| formula | symmetry | case | method | remark | result | observed |
|---|---|---|---|---|---|---|
| Sn3SbTe4 | I4/mmm, No. 139 | - | r2SCAN+rVV10 | metallic, and in good metals electrons carry most of the heat | ratio of bulk to shear moduli (K/G) 3.10; longitudinal sound velocity vL 3.24 km/s; transverse speed of sound 1.54 km/s; vm 1.73 km/s; θ_Debye 163 K; lower limit of lattice thermal conductivity 0.35 W/mK | - |
| Rb2SnBrCl5 | I4mm, No. 107 | - | r2SCAN with spin–orbit coupling | - | r2SCAN gap with SOC 2.44 eV | - |
| pyrochlore Y2Ir2O7 | - | - | DFT-HSE06 | - | calculated spin-resolved band gap (one channel) 3.73 eV | - |
| Li4Ge3SiO10 | P1, No. 1 | - | DFT-r2SCAN | - | shear modulus G 34.6 GPa; Young modulus 87.3 GPa; Poisson ratio (ν) 0.26; mass per unit volume 3.23 g/cm^3; bulk modulus B 57.5 GPa; AU 0.59 | Li2(Si0.25Ge0.75)2O5 (alloy, orthorhombic, Aem2): density 3.3 g/cm³ (single crystal, directly measured density) |
| Y2Ni2Ag3 | Cmmm | - | DFT-r2SCAN | - | resistivity × MFP, worst axis 19.7 ×10⁻¹⁶ Ω m² | - |
| Ca2CoSi | R3m, No. 160 | - | r2SCAN+rVV10 | - | volume 26 Å³/atom | - |
| Hf2Co2PdAl5 | P4/mbm, No. 127 | - | DFT-r2SCAN | - | reflectivity at 450 nm 47 %; reflectivity at 550 nm 56 %; reflectivity at 633 nm 59 %; reflectivity at 650 nm 60 % | - |
| TaNb5W6 | Immm, No. 71 | - | DFT-r2SCAN | - | electronic density of states N(EF) with SO coupling 0.65 per eV per atom; cohesive energy with SOC 7.11 eV atom⁻¹ | - |
| BaAgCdCl6 | C2, No. 5 | - | r2SCAN+rVV10 | - | magnetic moment per atom 0.0 μ_B/atom | - |
| YbLu2Po4 | P2/m | - | r2SCAN+rVV10 | - | CIE L* 68; color coordinate a* -6; b* (CIELAB color) -6; metric chroma C*ab 9 | - |
| Rb3AsSe16 | Fd-3, No. 203 | - | r2SCAN+rVV10 | - | mean Bader atomic volume of rubidium 27.4 Å3; mean Bader atomic volume of arsenic 16.7 Å3; mean Bader atomic volume of selenium 29.9 Å3 | - |
| K6U5V2O23 | P2_1/c, No. 14 | - | r2SCAN shifted to the HSE06 gap with spin–orbit coupling | - | n∞ 1.88; high-frequency dielectric constant ε∞ 3.55; n at 589 nm 1.94; double refraction at long wavelengths 0.082; birefringence value (Δn) at λ = 589 nm 0.087; Vd 22 | - |
| TiCrB2 | Amm2 | - | DFT-r2SCAN | - | interband part of Im ε(ω) at a photon energy of 0.5 eV 62; interband part of Im ε(ω) at a photon energy of 0.75 eV 57; interband part of Im ε(ω) at a photon energy of 1 eV 50; interband part of Im ε(ω) at a photon energy of 1.25 eV 44; interband part of Im ε(ω) at a photon energy of 1.5 eV 31; interband part of Im ε(ω) at a photon energy of 2 eV 19 | - |
| Ta3Sn | P4/mmm, No. 123 | - | DFT-r2SCAN | - | bulk modulus B0 189 GPa | - |
| TiRh4 | I4/m, No. 87 | - | DFT-r2SCAN | - | distance between the nearest titanium and rhodium atoms 2.66 angstrom | - |
| Ca3Cu6Al2 | Im-3m | - | DFT-r2SCAN | - | ΔHf -0.2 eV atom⁻¹ | - |
| sidorenkite (Na3Mn(CO3)(PO4)) | - | - | r2SCAN+U | - | effective mass of holes in the b direction 35 m_e | - |
| La2MgAu3Al4 | P-4m2, No. 115 | - | DFT-r2SCAN | - | n(La 5d) per atom summed over filled states 2.3; lanthanum 5d band centre (filled states only, Fermi level at zero) -2.06 eV; n(La 4f) per atom summed over filled states 0.1; lanthanum 4f band centre (filled states only, Fermi level at zero) -1.71 eV; n(Au 5d) per atom summed over filled states 9.5; gold 5d band centre (filled states only, Fermi level at zero) -5.32 eV | - |
| ScInSn | Cmcm | 119Sn Mössbauer spectrum | DFT-r2SCAN | - | chemical isomer shift of tin relative to SnO2 or CaSnO3 2.07 mm/s; electric quadrupole splitting at the tin nucleus -1.67 mm/s; principal component of the electric field gradient at the tin site 19.0 ×10²¹ V/m²; Sn-site field-gradient asymmetry parameter 0.62 | - |
| Mg4Zn7 | C2/m, No. 12 | - | DFT-r2SCAN | - | interband part of Im ε(ω) at a photon energy of 0.5 eV 160; interband part of Im ε(ω) at a photon energy of 0.75 eV 113; interband part of Im ε(ω) at a photon energy of 1 eV 90; interband part of Im ε(ω) at a photon energy of 1.25 eV 72; interband part of Im ε(ω) at a photon energy of 1.5 eV 58; interband part of Im ε(ω) at a photon energy of 2 eV 34 | - |
| T1-phase NaNbO3 | Cmcm, No. 63 | - | DFT-r2SCAN | - | ΔHf -2.7 eV atom⁻¹ | NaNbO3 (orthorhombic perovskite, Pbcm): formation enthalpy -1299 kJ/mol (powder, 298 K, oxide melt solution calorimetry with thermochemical cycle) |
| TaAl12 | Im-3, No. 204 | - | DFT-r2SCAN | - | optical dielectric constant (real part, 633 nm) -20; Im(ε) at 633 nm 42 | - |
| V4WFe | P4/mmm, No. 123 | - | DFT-r2SCAN | - | average iron spin moment with its induced spin polarisation included 1.95 Bohr magnetons | - |
| Th(TeO3)2 | P2_1/c, No. 14 | - | r2SCAN with spin–orbit coupling | - | r2SCAN gap with SOC 4.11 eV | - |
| SrB2TeO6 | R-3, No. 148 | - | DFT-r2SCAN | - | n(B 2p) per atom summed over filled states 1.0; normalized first moment of the occupied B 2p projected density of states about the VBM -5.42 eV; n(Te 5s) per atom summed over filled states 1.8; normalized first moment of the occupied Te 5s projected density of states about the VBM -8.84 eV; n(Te 5p) per atom summed over filled states 1.7; normalized first moment of the occupied Te 5p projected density of states about the VBM -6.42 eV | - |
| C14H12ClNO3 | P-1, No. 2 | - | r2SCAN+rVV10 | - | me* 5.40 m_e | - |
| TlSe-type TlInS2 | - | - | r2SCAN+rVV10 | - | ratio of bulk to shear moduli (K/G) 2.14; longitudinal sound velocity vL 3.02 km/s; transverse speed of sound 1.62 km/s; vm 1.81 km/s; θ_Debye 183 K; lower limit of lattice thermal conductivity 0.40 W/mK | - |
| AgMn6(P3O10)(P2O7)2 | P2_1/m, No. 11 | - | r2SCAN+U | - | onset of opposite-spin states below the top of the valence band 0.14 eV; opposite-spin CBM relative to the overall CBM 0.02 eV | - |
| Ni4As | I4/m, No. 87 | - | DFT-r2SCAN | - | plasma energy 4.72 eV; rms Fermi velocity ⟨v_F²⟩^(1/2) 3.26 ×10⁵ m/s; bulk resistivity × electron mean free path 7.73 ×10⁻¹⁶ Ω m²; lowest plasma frequency ωp 4.61 eV; largest principal plasma frequency 4.77 eV; figure of merit ρλ along the optimal transport axis 7.27 ×10⁻¹⁶ Ω m² | - |
| TiP4O12 | C2/c, No. 15 | - | DFT-r2SCAN | - | mean Bader charge on titanium atoms 2.50 e; mean Bader charge on phosphorus atoms 3.89 e; mean Bader charge on oxygen atoms -1.50 e | - |
| Ca3ZnGa2 | Cmmm | - | DFT-r2SCAN | - | Ca-3d N(EF) per eV per Ca atom 0.38; Zn-3d N(EF) per eV per Zn atom 0.006; Ga-4s N(EF) per eV per Ga atom 0.033; Ga-4p N(EF) per eV per Ga atom 0.60 | - |
| CsAg2AsO4 | I-42m, No. 121 | - | r2SCAN shifted to the HSE06 gap | - | index of refraction at 589 nm for light polarized perpendicular to the c-axis 1.95; refractive index nc at 589 nm 1.91 | - |